Simulation summary

Y3IrAl3SnGe [P-6], -1.5% uniaxial strain along [11-20] by DFT-HSE06 → volume 20.4 Å³/atom
rhombohedral Cu3Pt5 [No. 166] by MACE-MPA-0 (machine-learned potential) → volume 14.4 Å³/atom
palmierite-type Ba3Nb2O8 [No. 166] by DFT-r2SCAN → hole mass (harmonic mean over directions) 1.710 m_e
Ta3Cr4 [I4/mmm] by MACE-MPA-0 (machine-learned potential) → elastic constant C44 61.70 GPa, Poisson's ratio (Hill average) 0.336, longitudinal speed of sound in a polycrystal 5.348 km/s, transverse speed of sound in a polycrystal 2.660 km/s, elastic Debye temperature 363.9 K
TaTi3Bi2P2 [P3m1] by DFT-PBEsol → volume 18.4 Å³/atom
tetragonal Ba2MoO8W [No. 82] by DFT-HSE06 → energy of formation -2.66 eV/atom
tetragonal Al2CoIr2Ti2V [No. 115], P-4m2 ordering, 33% unlike pairs by DFT-PBEsol → density of states within about 0.4 eV of the Fermi level 0.566 states/eV per atom, spin polarisation near the Fermi level -40.98 %, largest spin moment on one atom 1.502 μB, energy relative to the P-4m2 order with 100% unlike pairs 66.21 meV/atom
trigonal N2OTaY [No. 154] by DFT-PBEsol → volume 12.3 Å³/atom
MgRu2P [Cmcm] by MACE-MPA-0 (machine-learned potential) → volume 14.4 Å³/atom
monoclinic N [No. 12] by HSE06+D3 (remark: doubtful: two programs disagree under rev-vdW-DF2) → lattice constant a 5.911 Å
tetragonal PdWZr6 [No. 139] by r2SCAN+D3(BJ)-ATM → energy of formation -0.09 eV/atom
tetragonal AlNi9Sn2 [No. 139], I4/mmm ordering, 67% unlike pairs by DFT-r2SCAN → density 9.087 g/cm³, mean distance to the nearest neighbour 2.544 Å, lattice constant a 5.155 Å, lattice constant c 21.81 Å
monoclinic Co2Se3 [No. 11], ε_[001] = +1%, uniaxial by PET-OMat-S (machine-learned potential) → energy relative to the unstrained cell 0.296 meV/atom, uniaxial stress, positive in tension 0.548 GPa
tetragonal KNbO4Rb2 [No. 121] by SevenNet-0+D3(BJ) (machine-learned potential) → energy of formation -2.18 eV/atom
orthorhombic CdLu6SiZn4 [No. 65] by DFT-HSE06 → density of states within about 0.4 eV of the Fermi level 0.457 states/eV per atom
monoclinic N4Nb2VZr [No. 10], AFM, alternating (010) planes by DFT-PBEsol → volume 10.4 Å³/atom
tetragonal Cu2O2Sr [No. 141], +1.5% equibiaxial strain in (110) by DFT-HSE06 → calculated band gap 3.14 eV; vs observed: Cu2O2Sr (I41/amd): optical gap = 3.34 eV (at an unstated temperature, by spectroscopic ellipsometry, on a polycrystal)
monoclinic AsGaIn5N5 [No. 8], +2% equibiaxial strain in (001) by optPBE-vdW → density of states within about 0.4 eV of the Fermi level 0.068 states/eV per atom
GdVO3 [Pm-3m], on the lattice of PrVO3 by DFT-r2SCAN (remark: doubtful) → net moment 1.76 μB/atom
tetragonal Ir9MoV2 [No. 123] by DFT-HSE06 → energy of formation -0.51 eV/atom
rhombohedral Ni7W6 [No. 166] by DFT-r2SCAN → energy of formation 0.02 eV/atom
trigonal Al3Ga5S3Se5 [No. 156], under 6 GPa by DFT (LDA) → mean electron mass 0.43 m_e
rhombohedral Al4B3N6P [No. 160] by PET-OMat-S (machine-learned potential) (remark: without LO-TO splitting) → top optical phonon 1105 cm-1
tetragonal InSbTe2 [No. 123] by DFT-r2SCAN → volume 30.9 Å³/atom
LaAuSi [P63mc], on the lattice of LaAuGe by DFT-r2SCAN (remark: doubtful: the average over energy may be far from the value at the Fermi level itself, and can even change the other way) → density of states within about 0.2 eV of the Fermi level 0.416 states/eV per atom
orthorhombic Au7Cu [No. 65] by PET-MAD-S 1.6 (machine-learned potential) (remark: doubtful: it relaxed to a cell whose proportions differ from the given one's by over 8%) → energy of formation 0.00 eV/atom
tetragonal Al8Mo [No. 139] by PET-OMat-S (machine-learned potential) → volume 16.0 Å³/atom
tetragonal CrO2Sr [No. 123] by DFT-PBEsol (remark: not the ground state) → longitudinal speed of sound in a polycrystal 6.244 km/s, transverse speed of sound in a polycrystal 3.540 km/s, elastic Debye temperature 495.1 K
FeNi9Cu2 [P4/mmm], +2.4% uniaxial strain along [001] by LAK → density of states within about 0.4 eV of the Fermi level 0.805 states/eV per atom, spin polarisation near the Fermi level -66.47 %, largest spin moment on one atom 3.197 μB
Mn5Co6Al [Cmmm] by SevenNet-l3i5 (machine-learned potential) → volume 11.7 Å³/atom
monoclinic AgCuO3Sb [No. 7], under 2.5 GPa by DFT-r2SCAN → mean electron mass 2.20 m_e
trigonal SSb [No. 164], +1% equibiaxial strain in (0001) by vdW-DF3-opt2 → volume 25.5 Å³/atom